{"compound": "NbPd14Ti", "space_group": "Cmmm", "method": "r²SCAN", "volume per atom [Å3/atom]": 15.0}
{"compound": "Co4SSb4Te3", "space_group": "P1", "method": "r²SCAN", "volume per atom [Å3/atom]": 20.0}
{"compound": "CrOs4RuV6", "space_group": "Imm2", "method": "GGA-PBEsol", "volume per atom [Å3/atom]": 13.1}
{"compound": "Ag2CdS2SiTe2", "space_group": "Fmm2", "method": "GGA-PBEsol", "volume per atom [Å3/atom]": 25.7}
{"compound": "Ba2Bi2CaSr", "space_group": "P-4m2", "method": "PET-OMat-S (machine-learned potential)", "volume per atom [Å3/atom]": 42.0}
{"compound": "stibnite S3Sb2", "space_group": "Pnma", "method": "rev-vdW-DF2", "volume per atom [Å3/atom]": 24.2, "measured": "volume 24.16 Å³/atom (diffraction)"}
{"compound": "Ba3SrZr2S4Te4", "space_group": "Amm2", "method": "r²SCAN", "volume per atom [Å3/atom]": 31.4}
{"compound": "L10 FeNi", "space_group": "P4/mmm", "method": "MEAM (force field)", "volume per atom [Å3/atom]": 11.5, "measured": "volume 11.49 Å³/atom (diffraction)"}